DFT results

PBE+D3(BJ) predicts that rhombohedral SbAlSe$_{2}$Te (space group No. 160) (keeping the SbScSe$_{2}$Te lattice) has an elastic stiffness constant C$_{33}$ of 28.75 GPa, an elastic stiffness constant C$_{44}$ of 8.94 GPa and a Poisson's ratio (Hill) of 0.320.
PBE predicts that greenockite (cadmium(II) sulfide) has an elastic stiffness constant C$_{33}$ of 86.01 GPa, an elastic stiffness constant C$_{44}$ of 14.88 GPa, a Poisson's ratio (Hill) of 0.356, a longitudinal sound speed in the polycrystalline material of 4.091 km s⁻¹, an aggregate shear-wave velocity V$_{S}$ of 1.936 km s⁻¹ and a Debye temperature (elastic) of 218.0 K. In the lab, CdS (P63mc) shows a C33 of 93.9 GPa (hexagonal (6mm), single crystal), a C44 of 15.04 GPa (hexagonal, single crystal, constant electric field), a Poisson's ratio of 0.364 (isotropic average of measured elastic constants), a longitudinal speed of sound of 4.25 km/s (single crystal, low temperature, resonant Brillouin scattering), a transverse speed of sound of 1800 m/s (hexagonal, class 6mm, piezoelectrically stiffened shear mode v4D) and a Debye temperature of 215 K (wurtzite, calorimetric, low-temperature limit).
PBEsol gives rhombohedral Mg$_{2}$CdZnO$_{4}$ (space group No. 166) an elastic stiffness constant C$_{33}$ of 298.0 GPa, an elastic stiffness constant C$_{44}$ of 65.18 GPa, a Poisson's ratio (Hill) of 0.295, a longitudinal sound speed in the polycrystalline material of 6.716 km s⁻¹, an aggregate shear-wave velocity V$_{S}$ of 3.620 km s⁻¹ and a Debye temperature (elastic) of 552.1 K.
LDA predicts that rhombohedral ordered MgS$_{0.5}$Se$_{0.5}$ (space group No. 160) has an elastic stiffness constant C$_{33}$ of 91.37 GPa, an elastic stiffness constant C$_{44}$ of 14.47 GPa, a Poisson's ratio (Hill) of 0.362, a longitudinal sound speed in the polycrystalline material of 5.302 km s⁻¹, an aggregate shear-wave velocity V$_{S}$ of 2.468 km s⁻¹ and a Debye temperature (elastic) of 288.3 K.
PBE+D3(BJ) gives paraguanajuatite (bismuth triselenide) an elastic stiffness constant C$_{33}$ of 45.65 GPa and an elastic stiffness constant C$_{44}$ of 28.67 GPa.
PBE predicts that SnSi3C4 (space group P3m1) has an elastic stiffness constant C$_{33}$ of 457.7 GPa and an elastic stiffness constant C$_{44}$ of 119.2 GPa.
PBE predicts that w-boron nitride has an elastic stiffness constant C$_{33}$ of 1014 GPa, an elastic stiffness constant C$_{44}$ of 330.6 GPa, a Poisson's ratio (Hill) of 0.118, an empirically estimated Vickers hardness of 57.86 GPa, a longitudinal sound speed in the polycrystalline material of 16.01 km s⁻¹ and an aggregate shear-wave velocity V$_{S}$ of 10.54 km s⁻¹. In experiments on it, the Knoop hardness is 34 GPa (wurtzite (w-BN)), the longitudinal speed of sound is 16000 m/s (wurtzite, orientational average, inelastic X-ray scattering) and the transverse speed of sound is 11450 m/s (wurtzite, orientational average, inelastic X-ray scattering). In experiments on BN (cubic, F-43m), the Poisson's ratio is 0.15.
PBEsol gives tetragonal HfNbN$_{2}$ (space group No. 123) an elastic stiffness constant C$_{33}$ of 670.9 GPa, an elastic stiffness constant C$_{44}$ of 112.7 GPa, a Poisson's ratio (Hill) of 0.277, a longitudinal sound speed in the polycrystalline material of 6.807 km s⁻¹, an aggregate shear-wave velocity V$_{S}$ of 3.780 km s⁻¹ and a Debye temperature (elastic) of 564.8 K.
r2SCAN+D3(BJ) predicts that trigonal CdZn$_{2}$Te$_{3}$ (space group No. 156) has an elastic stiffness constant C$_{33}$ of 91.43 GPa, an elastic stiffness constant C$_{44}$ of 17.72 GPa, a Poisson's ratio (Hill) of 0.312, a longitudinal sound speed in the polycrystalline material of 3.616 km s⁻¹, an aggregate shear-wave velocity V$_{S}$ of 1.889 km s⁻¹ and a Debye temperature (elastic) of 202.7 K.
r2SCAN+rVV10 predicts that hexagonal chromium diboride (CrB$_{2}$) (space group No. 194) has an elastic stiffness constant C$_{33}$ of 723.1 GPa, an elastic stiffness constant C$_{44}$ of 251.0 GPa, a Poisson's ratio (Hill) of 0.166, a longitudinal sound speed in the polycrystalline material of 11.05 km s⁻¹, an aggregate shear-wave velocity V$_{S}$ of 6.992 km s⁻¹ and a Debye temperature (elastic) of 1159 K. In experiments on CrB2 (P6/mmm), the Poisson's ratio is 0.206 (single crystal, 300 K, rectangular parallelepiped resonance) and the Debye temperature is 726 K.
PBE gives tetragonal Lu$_{2}$CuGa$_{8}$ (space group No. 123) an elastic stiffness constant C$_{33}$ of 121.5 GPa, an elastic stiffness constant C$_{44}$ of 31.32 GPa, a Poisson's ratio (Hill) of 0.292, a longitudinal sound speed in the polycrystalline material of 3.789 km s⁻¹, an aggregate shear-wave velocity V$_{S}$ of 2.052 km s⁻¹ and a Debye temperature (elastic) of 258.8 K.
PBE gives ScCu2InO4 (space group P-3m1) an elastic stiffness constant C$_{33}$ of 331.0 GPa, an elastic stiffness constant C$_{44}$ of 19.25 GPa, a Poisson's ratio (Hill) of 0.356, a longitudinal sound speed in the polycrystalline material of 5.840 km s⁻¹, an aggregate shear-wave velocity V$_{S}$ of 2.762 km s⁻¹ and a Debye temperature (elastic) of 386.9 K.
vdW-DF-C09 predicts that trigonal CdSiMoO$_{6}$ (space group No. 149) has an elastic stiffness constant C$_{33}$ of 157.2 GPa, an elastic stiffness constant C$_{44}$ of 47.01 GPa, a Poisson's ratio (Hill) of 0.332, a longitudinal sound speed in the polycrystalline material of 6.387 km s⁻¹, an aggregate shear-wave velocity V$_{S}$ of 3.206 km s⁻¹ and a Debye temperature (elastic) of 478.8 K.
PBE+D3(BJ) gives hexagonal InGaO$_{3}$ (space group No. 194) an elastic stiffness constant C$_{33}$ of 264.1 GPa, an elastic stiffness constant C$_{44}$ of 87.98 GPa, a Poisson's ratio (Hill) of 0.317, a longitudinal sound speed in the polycrystalline material of 6.464 km s⁻¹, an aggregate shear-wave velocity V$_{S}$ of 3.347 km s⁻¹ and a Debye temperature (elastic) of 487.8 K.
PBE+D3(BJ) gives trigonal CaMg$_{2}$Sb$_{2}$ (space group No. 164) an elastic stiffness constant C$_{33}$ of 73.50 GPa, an elastic stiffness constant C$_{44}$ of 31.91 GPa, a Poisson's ratio (Hill) of 0.235, a longitudinal sound speed in the polycrystalline material of 4.543 km s⁻¹, an aggregate shear-wave velocity V$_{S}$ of 2.675 km s⁻¹ and a Debye temperature (elastic) of 293.0 K. Experiment gives it a longitudinal speed of sound of 4.33 km/s (polycrystal) and a transverse speed of sound of 2.716 km/s (polycrystal).
r²SCAN predicts that trigonal ordered In$_{0.5}$Al$_{0.5}$As (space group No. 156) has an elastic stiffness constant C$_{33}$ of 139.5 GPa, an elastic stiffness constant C$_{44}$ of 28.65 GPa, a Poisson's ratio (Hill) of 0.274, an empirically estimated Vickers hardness of 5.291 GPa, a longitudinal sound speed in the polycrystalline material of 4.875 km s⁻¹ and an aggregate shear-wave velocity V$_{S}$ of 2.719 km s⁻¹.
LDA predicts that trigonal SnBrI (space group No. 156) has an elastic stiffness constant C$_{33}$ of 24.14 GPa and an elastic stiffness constant C$_{44}$ of 8.74 GPa.
PBEsol predicts that Cu2GaInO4 (space group P-3m1) has an elastic stiffness constant C$_{33}$ of 413.9 GPa and an elastic stiffness constant C$_{44}$ of 22.60 GPa.
r²SCAN gives SnSi3 (space group P-4m2) an elastic stiffness constant C$_{33}$ of 132.7 GPa and an elastic stiffness constant C$_{44}$ of 62.81 GPa.
PBE gives tetragonal Cd$_{3}$SSe$_{2}$ (space group No. 119) an elastic stiffness constant C$_{33}$ of 59.63 GPa, an elastic stiffness constant C$_{44}$ of 22.00 GPa, a Poisson's ratio (Hill) of 0.354, a longitudinal sound speed in the polycrystalline material of 3.663 km s⁻¹, an aggregate shear-wave velocity V$_{S}$ of 1.743 km s⁻¹ and a Debye temperature (elastic) of 191.1 K.
LDA predicts that CdCl2-type cobalt dichloride has an elastic stiffness constant C$_{33}$ of 42.08 GPa, an elastic stiffness constant C$_{44}$ of 8.28 GPa and a Poisson's ratio (Hill) of 0.359.
WC predicts that trigonal ordered Mg$_{0.5}$Hg$_{0.5}$Se (space group No. 156) has an elastic stiffness constant C$_{33}$ of 68.96 GPa, an elastic stiffness constant C$_{44}$ of 10.45 GPa, a Poisson's ratio (Hill) of 0.385, a longitudinal sound speed in the polycrystalline material of 3.388 km s⁻¹, an aggregate shear-wave velocity V$_{S}$ of 1.466 km s⁻¹ and a Debye temperature (elastic) of 161.8 K.
LDA gives tetragonal cupric iodide (CuI$_{2}$) (space group No. 137) an elastic stiffness constant C$_{33}$ of 23.91 GPa, an elastic stiffness constant C$_{44}$ of 9.11 GPa and a Poisson's ratio (Hill) of 0.360.
PBEsol gives trigonal Cu$_{2}$ScAlO$_{4}$ (space group No. 164) an elastic stiffness constant C$_{33}$ of 476.5 GPa and an elastic stiffness constant C$_{44}$ of 25.90 GPa.